{"compound": "trigonal ordered In0.5Al0.5N", "space_group": "P3m1", "system": "+3% strain along [0001], no Poisson relaxation", "method": "PBEsol", "calculated energy gap [eV]": 0.42, "experimental value": "In0.5Al0.5N (alloy, wurtzite, P63mc): optical gap 2.56 eV (film, sputtered on sapphire, degenerate n-type 10^20-10^21 cm-3, Burstein-Moss shifted)"}
{"compound": "trigonal platinum disulfide", "space_group": "P-3m1", "system": "ε_biax = +2% in the (0001) plane", "method": "r2SCAN", "remark": "doubtful: so small a gap may close between the k-points", "calculated energy gap [eV]": 0.06, "experimental value": "unstrained PtS2 (P-3m1): band gap 0.7 eV (powder, quoted from Hulliger)"}
{"compound": "Co2Al9", "space_group": "P21/c", "system": "on the lattice of Ir2Al9", "method": "PBE", "calculated energy gap [eV]": 0.00}
{"compound": "rhombohedral Zn7S2Se5", "space_group": "R3m", "method": "LDA", "calculated energy gap [eV]": 1.24}